DFT results

| Compound | Symmetry | Case | Functional | Remark | Result | measured |
|---|---|---|---|---|---|---|
| Fe2PtNi5 | Pmmm | -3.6% biaxial strain in the (100) plane, other dimensions held | GGA-PBEsol | - | magnetic moment 1.1 μB per atom | - |
| NaH2As3O9 | #2 | +1% isotropic strain within the (001) plane | r2SCAN+rVV10 | - | electron effective mass 0.52 electron masses | - |
| HfCaO2S | #123 | - | GGA-PBEsol | - | volume 17 Å³ per atom | - |
| rock-salt scandium monoantimonide | - | +1% uniaxial deformation along [001] | DFT-LDA | - | lowest optical phonon at the zone centre (negative if imaginary) 215.2 cm⁻¹ | - |
| CuBO2 | #14 | - | HSE | - | calculated band gap 3.1 eV | - |
| LaYBr3Cl3 | P-6 | - | GGA-PBE | doubtful | hole mass (harmonic mean over directions) 1.014 m_e | - |
| ZrHf3O8 | #1 | +1.5% isotropic strain within the (001) plane | SCAN | - | electron effective mass 2.31 electron masses | - |
| BN (boron nitride) | #42 | at 3 GPa | HSE | - | calculated smallest direct gap 5.895 eV | BN (hexagonal (h-BN), P63/mmc): smallest direct gap = 6.4 eV (film, 300 K, photocurrent spectroscopy) |
| Al4InScN6 | #8 | - | revPBE | - | electron effective mass 0.32 electron masses | - |
| GeHf3O8 | #5 | - | WC | - | calculated band gap 5.0 eV | - |
| rutile TiO2 | P42/mnm | +2% uniaxial strain along [001], other dimensions held | Buckingham (force field) | - | energy relative to the unstrained cell 5.419 meV/atom; uniaxial stress, positive in tension 8.424 GPa | - |
| SrGa2 (strontium digallide) | #191 | -0.8% uniaxial deformation along [1-100] | r²SCAN | without LO-TO splitting | highest zone-center phonon 226 cm⁻¹ | - |
| ZrHfSc4Ba2O12 | #6 | at 4 GPa | GGA-PBEsol | - | volume 12 Å³ per atom | - |
| Ti6CN5 | #164 | - | GGA-PBE | - | density 5.274 g/cm³; mean distance to the nearest neighbour 2.125 Å; lattice constant a 3.014 Å; lattice constant c 14.78 Å; mean distance from the Ti site to its 6 nearest neighbours 2.132 Å | - |
| CsRbFe2F8 | P4/nmm | - | PBE+U | - | magnetic moment 0.0 μB per atom | - |
| PbHgS2 | Amm2 | - | DFT-LDA | doubtful: it includes the strain energy of another functional's geometry | formation energy -0.3 eV per atom | - |
| CsCl-type LiHg | Pm-3m | +1.5% uniaxial strain along [110] | GGA-PBEsol | - | lowest optical phonon at the zone centre (negative if imaginary) 275.0 cm⁻¹ | - |
| Ti8N5 | #115 | - | revTPSS | - | density of states within about 0.4 eV of the Fermi level 0.562 states/eV per atom | - |
| ZrTi4N5 | Immm | - | GGA-PBE | - | density of states within about 0.2 eV of the Fermi level 0.433 states/eV per atom | - |
| cubic KCdF3 | Pm-3m | - | PBE+D4 | doubtful | hole mass (harmonic mean over directions) 0.965 m_e | - |
| Ni3FeMn2 | #65 | - | MEAM (force field) | doubtful: it relaxed to a cell whose proportions differ from the given one's by over 8% | volume 12 Å³ per atom | - |
| TiZrSn2O6 | #99 | - | SCAN | - | calculated smallest direct gap 2.233 eV | - |
| Al2TeSe | #156 | - | r2SCAN+D3(BJ) | - | elastic constant C13 8.68 GPa; elastic constant C33 29.34 GPa; elastic constant C44 7.66 GPa; Poisson's ratio (Hill average) 0.247 | - |
| AlGaO3 | #161 | +2.4% uniaxial deformation along [0001] | PBE0@PBE | - | calculated band gap 6.3 eV | AlGaO3 (alloy, R-3c): band gap = 6.45 eV (film, XPS energy-loss onset) |
| WMoO6 | P21 | - | GGA-PBEsol | doubtful | electron effective mass 0.50 electron masses | - |
| InCu2ScO4 | #164 | +2% isotropic strain within the (0001) plane | HSE | - | calculated band gap 2.1 eV | - |
| SnZrS4 | - | sheet, +0.75% in-plane uniaxial strain perpendicular to the shortest lattice vector | GGA-PBEsol | without LO-TO splitting | highest zone-center phonon 345 cm⁻¹ | - |
| AlTaTiC | #164 | under biaxial strain of +3% in the (0001) plane, other dimensions fixed | GGA-PBEsol | - | density of states within about 0.2 eV of the Fermi level 0.310 states/eV per atom; energy relative to the unstrained cell 30.61 meV/atom; mean in-plane stress, positive in tension 11.53 GPa | - |
| CoRuSi4 | #166 | at 1.5 GPa | LAK | - | density of states within about 0.2 eV of the Fermi level 0.272 states/eV per atom | - |
| CoY2O4 | #64 | - | PBE+U | - | volume 13 Å³ per atom | - |
| InGaS2 | P-6m2 | at 1 GPa | PBE+D3(BJ) | - | lowest optical phonon at the zone centre (negative if imaginary) 25.32 cm⁻¹ | - |
| orthorhombic dicalcium stannide | - | applied [010]–[100] shear of +1.5% | GGA-PBE | - | energy relative to the unstrained cell 0.602 meV/atom; shear stress 0.401 GPa | - |